Calculated properties

## L10 FePt (P4/mmm), at 12 GPa
r2SCAN results
density of states within about 0.2 eV of the Fermi level: 0.569 states/eV per atom
mean Fermi velocity: 5.731 10⁵ m/s
spin polarisation near the Fermi level: -52.52 %
largest spin moment on one atom: 3.224 μB
expt.: FePt (P4/mmm): ordered moment = 2.8 μB (for Fe, by neutron diffraction, on a bulk sample)

## monoclinic calcium aluminum oxide (CaAl2O4) (P21/m), -1.6% (001) biaxial strain
PBEsol results
computed smallest direct gap: 5.102 eV

## monoclinic silver cadmium indium selenide (AgCd2InSe4) (Cm)
PET-OMat-S (machine-learned potential) results
volume: 29 Å³/atom

## monoclinic strontium tin oxide (Sr2SnO4) (P21/m)
MACE-MPA-0 (machine-learned potential) results
formation energy: -2.4 eV/atom

## YBiO2Se (Cmcm)
r2SCAN results
mean electron effective mass: 0.59 m_e

## RhSc3S6 (R-3)
LDA results
mean electron effective mass: 0.92 m_e

## La2Pb2S3OCl2 (Pm)
HSE06 results
formation energy: -1.9 eV/atom

## monoclinic Cu2Te2S (C2/m)
r2SCAN+SOC results
density of states within about 0.2 eV of the Fermi level: 0.442 states/eV per atom

## Zn2SiO4 phase II
PBEsol+D3(BJ) results
computed smallest direct gap: 2.948 eV
expt.: Zn2SiO4 (willemite, R-3): band gap = 5.4 eV

## monoclinic Sr2CdPAs (P21/m)
PBEsol results
mean electron effective mass: 0.38 m_e

## tetragonal Ba2OTe (P4/nmm)
PET-OMat-S (machine-learned potential) results
mean lattice thermal conductivity at 300 K: 1.891 W/(m K)
lattice thermal conductivity across the c axis at 300 K: 2.264 W/(m K)
lattice thermal conductivity along the c axis at 300 K: 1.146 W/(m K)
mean lattice thermal conductivity at 300 K with a single isotope of each element: 1.904 W/(m K)

## hexagonal Zr4N2AsSb (P-6m2)
r2SCAN results
phonon-limited resistivity at 300 K: 49 μΩ cm

## monoclinic Si7C (Cm)
rVV10 results
density of states within about 0.2 eV of the Fermi level: 0.083 states/eV per atom

## CuAl3As2Se2 (P-4m2)
LDA results
elastic constant C13: 61.56 GPa
elastic constant C33: 106.9 GPa
elastic constant C44: 45.30 GPa
Poisson's ratio (Hill average): 0.303
longitudinal speed of sound in a polycrystal: 5.346 km/s
transverse speed of sound in a polycrystal: 2.842 km/s

## 2H-WSe2, applied [1-100]–[11-20] shear of +6.75%
DD-RSH-CAM+SOC results
computed smallest direct gap: 1.759 eV
expt.: unstrained WSe2 (2H, P63/mmc): smallest direct gap = 1.71 eV (77 K, A exciton transition energy, exciton binding not added)

## rhombohedral yttrium gold sulfide (YAuS2) (R-3m)
PBEsol on HSE06 bands with spin–orbit coupling results
electron mobility at 300 K (mean over directions): 33.46 cm²/(V s)
electron mobility at 300 K (in the basal plane): 32.02 cm²/(V s)
electron mobility at 300 K (along c): 36.35 cm²/(V s)
hole mobility at 300 K (mean over directions): 69.22 cm²/(V s)
hole mobility at 300 K (in the basal plane): 54.18 cm²/(V s)
hole mobility at 300 K (along c): 99.30 cm²/(V s)